Simulation summary

| Compound | Symmetry | System | experiment | Theory | Remark | Calculated VBM–CBM gap [eV] |
|---|---|---|---|---|---|---|
| Ru<sub>2</sub>TiGe | Fm-3m | - | - | MS2 | - | 0.22 |
| cobalt titanium trioxide | R-3 | - | band gap 2.25 eV | HSE06+D3 | D3 may have made this false | 3.70 |
| neighborite (sodium magnesium trifluoride) | - | - | - | PBE0 | - | 10.02 |
| orthorhombic PdS2 | Pbca | - | band gap 0.7 eV | r2SCANh | - | 1.10 |
| cubic perovskite CsCaCl3 | Pm-3m | on the r2SCAN+rVV10 structure | - | HSE06 with spin-orbit coupling | - | 6.83 |
| rhombohedral tetraboron carbide | R-3m | at the r²SCAN equilibrium geometry | band gap 2.0 eV (icosahedral) | G0W0@r2SCAN | - | 2.66 |
| magnesium aluminium oxide spinel | Fd-3m | - | - | PBE0 | - | 7.94 |
| Sr-åkermanite (Sr2MgSi2O7) | P-421m | on the r2SCAN structure | optical gap 7.29 eV (powder, 10 K, host exciton peak in synchrotron VUV excitation spectrum) | TASK | - | 7.18 |